DFT (LDA) predicts that B20 MnSi (space group P213) has a density of states within about 0.2 eV of the Fermi level of 0.830 states/eV per atom, a spin polarisation near the Fermi level of -18.21 % and a largest spin moment on one atom of 0.833 μB. Experiment gives MnSi (P213) an ordered moment of 0.4 μB (cubic B20, for Mn, helimagnetic ordered state).
MACE-MPA-0 (machine-learned potential) predicts that a (100) slab of Nb-Mo compound Nb2Mo3 (space group C2/m, no. 12) (19.4 Å thin film) has a surface energy of 3.02 J/m².
DFT-PBEsol gives the (11-20) surface of beta-NaS (space group P63/mmc) (4.5 Å film) an electron affinity of 1.99 eV.
WC gives an ultrathin sheet of bulk Janus 3R-MoSSe (4 ML) (remark: doubtful) a work function of 5.75 eV.
DFT-PBE predicts that the (010) surface of TiVSi4 (space group P2/c) (16.9 Å film) has a density of states within about 0.2 eV of the Fermi level of 0.645 states/eV per atom.
DFT-r2SCAN gives the InGaAsBi (11-20) surface (space group R3m, no. 160) (11.0 Å thin film) an ionization potential of 4.55 eV.
DFT-PBEsol gives a (100) slab of lead tin selenide (Pb4SnSe5) (space group I4/mmm, no. 139) (8.6 Å thin film) an ionization potential of 4.48 eV.
DFT-PBEsol predicts that the Ta3As2P (010) surface (space group Imm2, no. 44) (15.2 Å thin film) has a surface energy of 2.84 J/m².
DFT-r2SCAN gives ferroelectric LiTaO3 (space group R3c) a volume of 10.5 Å³ per atom. In the lab, it shows a volume of 10.57 Å³/atom (293 K, diffraction).
DFT-PBEsol gives the cubic gallium(III) phosphide (110) surface (15.4 Å thin film) a surface energy of 0.89 J/m². In the lab, it shows a surface energy of 1.5 J/m² (single crystal, (110) face, indentation bend fracture).
DFT (LDA) predicts that Sb incorporated on the Te sublattice in Mo3TaS6Te2 (space group P-6m2, no. 187) (1 out of 6) has a density of states within about 0.4 eV of the Fermi level of 0.282 states/eV per atom.
DFT-PBEsol gives the (010) surface of HfTiO4 (space group P21/m) (7.3 Å film) an ionization potential of 7.40 eV.
r²SCAN+D3(BJ)-ATM predicts that H16As3PF4 (space group Cm, no. 8) has a mean electron effective mass of 0.60 electron masses.
DFT-PBE predicts that a (11-20) slab of scandium thallium sulfide (ScTlS2) (space group P6_3/mmc, no. 194) (3.8 Å thin film) has an ionization potential of 5.80 eV.
DFT-PBEsol gives Ti substituting for Sc in Sc4Ir7Si6 (space group Im-3m) (1 in 8) a density of states within about 0.4 eV of the Fermi level of 0.437 states/eV per atom.
DFT-PBE gives the (11-20) surface of LaY4N5 (space group R-3m) (7.0 Å film) an electron affinity of 1.79 eV.